First-principles data

At the rVV10 level, TiTa2SnS8 [No. 10] (on the lattice of TiTa2VS8) shows a density of electronic states g(E) within roughly 0.4 eV on either side of the Fermi level of 0.404 states/eV per atom, a G_H of 31.01 GPa, a VRH-averaged elastic modulus E of 79.34 GPa and an isotropic Poisson ratio (VRH) of 0.279.
According to r2SCAN, orthorhombic lanthanum copper oxide (+3% uniaxial strain along [010]) has a density of electronic states g(E) within roughly 0.4 eV on either side of the Fermi level of 0.131 states/eV per atom, a strain energy E_s of 6.856 meV atom⁻¹ and a σ (uniaxial, tension positive) of 5.493 GPa.
At the PBEsol+SOC level, Zr4Co5Ag3Sn4 [No. 215] shows a density of electronic states g(E) within roughly 0.4 eV on either side of the Fermi level of 0.605 states/eV per atom, a max. atomic spin moment m_s of 1.283 Bohr magnetons and a maximum absolute local orbital moment of 0.083 Bohr magnetons.
At the LDA level, Ca7Sb3O2 [No. 139] (on the lattice of Ca7Bi3O2) shows a density of electronic states g(E) within roughly 0.4 eV on either side of the Fermi level of 0.422 states/eV per atom.
At the r2SCAN+SOC level, Sc3Hf2ZrIr6 [No. 65] shows a density of electronic states g(E) within roughly 0.4 eV on either side of the Fermi level of 0.501 states/eV per atom.
According to SCAN, ordered NiS0.5Se0.5 [No. 132] has a density of electronic states g(E) within roughly 0.4 eV on either side of the Fermi level of 0.578 states/eV per atom.
At the HSE06 level, BaW7O9 [No. 123] shows a density of electronic states g(E) within roughly 0.4 eV on either side of the Fermi level of 0.441 states/eV per atom.
At the r2SCAN+D3(BJ) level, Nb2Re2S5Te3 [No. 156] (-1% biaxial strain in the (0001) plane) shows a density of electronic states g(E) within roughly 0.4 eV on either side of the Fermi level of 0.719 states/eV per atom, a strain energy E_s of 1.821 meV atom⁻¹ and a mean in-plane stress σ_∥ (positive = tensile) of -1.328 GPa.
According to HSE06, IrMn [No. 123] (+3.6% shear strain between [110] and [001]) has a density of electronic states g(E) within roughly 0.4 eV on either side of the Fermi level of 0.676 states/eV per atom and a degree of spin polarisation around E_F of -23.08 %.
At the r2SCAN level, Ti2Ru4Ni2Al3Si [No. 107] (-2% biaxial strain in the (001) plane) shows a density of electronic states g(E) within roughly 0.4 eV on either side of the Fermi level of 0.357 states/eV per atom, a strain energy E_s of 15.32 meV atom⁻¹ and a mean in-plane stress σ_∥ (positive = tensile) of -9.312 GPa.
At the LDA level, NbPt4Se8Te2 [P3m1] (+0.8% biaxial strain in the (0001) plane) shows a density of electronic states g(E) within roughly 0.4 eV on either side of the Fermi level of 0.368 states/eV per atom.
According to HSE06, Ti4NbW3Cu4 [No. 2] (at 2.5 GPa) has a density of electronic states g(E) within roughly 0.4 eV on either side of the Fermi level of 0.499 states/eV per atom.
At the r2SCAN level, MnPd11 [No. 71] (+1.6% biaxial strain in the (001) plane) (remark: not the ground state) shows a density of electronic states g(E) within roughly 0.4 eV on either side of the Fermi level of 1.119 states/eV per atom, a degree of spin polarisation around E_F of -20.60 % and a max. atomic spin moment m_s of 4.231 Bohr magnetons.
According to PBEsol, Nb2CoIrNi8 [No. 115] has a density of electronic states g(E) within roughly 0.4 eV on either side of the Fermi level of 1.091 states/eV per atom, a degree of spin polarisation around E_F of -27.25 % and a max. atomic spin moment m_s of 1.444 Bohr magnetons.
According to r2SCAN, ordered Zr0.5Ti0.5Te3 [No. 2] has a density of electronic states g(E) within roughly 0.4 eV on either side of the Fermi level of 0.305 states/eV per atom.
According to WC, Ba3Ca3CdAu4 [No. 8] has a density of electronic states g(E) within roughly 0.4 eV on either side of the Fermi level of 0.694 states/eV per atom.
At the PBEsol level, Ba3V2O3S4 [P63] shows a density of electronic states g(E) within roughly 0.4 eV on either side of the Fermi level of 0.269 states/eV per atom, a degree of spin polarisation around E_F of 70.79 % and a max. atomic spin moment m_s of 1.536 Bohr magnetons.
According to r2SCAN, Sc8Ru2ZnHg [I4/mmm] has a density of electronic states g(E) within roughly 0.4 eV on either side of the Fermi level of 0.863 states/eV per atom, a degree of spin polarisation around E_F of 32.33 % and a max. atomic spin moment m_s of 0.295 Bohr magnetons.
At the optB88-vdW level, La2NiSn [Pnma] shows a density of electronic states g(E) within roughly 0.4 eV on either side of the Fermi level of 0.821 states/eV per atom.
According to r2SCAN, Pd12In3Sn [No. 123] (on the lattice of Ag12In3Sn) has a density of electronic states g(E) within roughly 0.4 eV on either side of the Fermi level of 0.789 states/eV per atom.
According to r2SCAN, Mn3Fe3PdNi [No. 63] has a density of electronic states g(E) within roughly 0.4 eV on either side of the Fermi level of 0.661 states/eV per atom, a degree of spin polarisation around E_F of -59.75 % and a max. atomic spin moment m_s of 3.590 Bohr magnetons.
At the LDA level, Fe3SiTe2 [No. 194] shows a density of electronic states g(E) within roughly 0.4 eV on either side of the Fermi level of 0.756 states/eV per atom, a degree of spin polarisation around E_F of -23.31 % and a max. atomic spin moment m_s of 2.533 Bohr magnetons.
At the rVV10+SOC level, U4B3C5 [Pmm2] (+3.6% uniaxial strain along [100], other dimensions held) shows a density of electronic states g(E) within roughly 0.4 eV on either side of the Fermi level of 1.453 states/eV per atom.
At the WC level, HfTiZr2O2 [No. 1] (at 6 GPa) shows a density of electronic states g(E) within roughly 0.4 eV on either side of the Fermi level of 0.381 states/eV per atom.
At the r2SCAN level, Al2Ga2N2PAs [Amm2] (Amm2 order with 50% unlike pairs) shows a density of electronic states g(E) within roughly 0.4 eV on either side of the Fermi level of 0.078 states/eV per atom and a relative energy vs. Cm ordering of 0.758 meV atom⁻¹.
Experiment gives MnB2 (P6/mmm) an ordered moment of 2.6 μB (powder, for Mn, neutron diffraction). According to PBEsol, AlB2-type MnB2 [P6/mmm] has a density of electronic states g(E) within roughly 0.4 eV on either side of the Fermi level of 0.271 states/eV per atom and a max. atomic spin moment m_s of 2.130 Bohr magnetons.
At the PBEsol level, AlTeS [P21/c] (+3% shear strain between [010] and [001]) (remark: doubtful) shows a density of electronic states g(E) within roughly 0.4 eV on either side of the Fermi level of 0.212 states/eV per atom.
At the r2SCAN level, Nb2Sn3SSe9 [No. 156] (+3% biaxial strain in the (0001) plane) shows a density of electronic states g(E) within roughly 0.4 eV on either side of the Fermi level of 0.332 states/eV per atom.
At the HSE06 level, UB2C [No. 166] shows a density of electronic states g(E) within roughly 0.4 eV on either side of the Fermi level of 0.201 states/eV per atom, a degree of spin polarisation around E_F of 19.18 % and a max. atomic spin moment m_s of 1.787 Bohr magnetons.
At the PBEsol level, Ta2RhNi8 [No. 12] shows a density of electronic states g(E) within roughly 0.4 eV on either side of the Fermi level of 1.034 states/eV per atom.
At the MS-B86bl level, Fe6PtNi [P4/mmm] (P4/mmm order with 33% unlike pairs) shows a density of electronic states g(E) within roughly 0.4 eV on either side of the Fermi level of 0.767 states/eV per atom, a degree of spin polarisation around E_F of -55.85 % and a max. atomic spin moment m_s of 2.861 Bohr magnetons.
At the rev-vdW-DF2 level, In5SbS4Te5 [No. 156] shows a density of electronic states g(E) within roughly 0.4 eV on either side of the Fermi level of 0.259 states/eV per atom.